Computed values

We ran PET-OMat, Reuss's bound at 300 K, on a structure that the potential relaxed and DFT didn't on titanite-type CaSi2O5 and found that its compression modulus is 150 GPa. As measured, it has a bulk modulus of 178.2 GPa (single crystal, single-crystal X-ray diffraction to 5.9 GPa). When aluminium antimonide (No. 216) is calculated with optB86b-vdW, the compression modulus is 53 GPa. Experiment gives AlSb (F-43m) a bulk modulus of 58 GPa (zincblende). When Ta4AlC3 (P63/mmc) is calculated with OFR2, the compression modulus is 247 GPa. Measurements on it find a bulk modulus of 261 GPa (high-pressure X-ray diffraction). We ran AM05 on europium (No. 229) and found that its compression modulus is 16 GPa. In experiments on Eu (bcc, Im-3m), the bulk modulus is 8.3 GPa (300 K).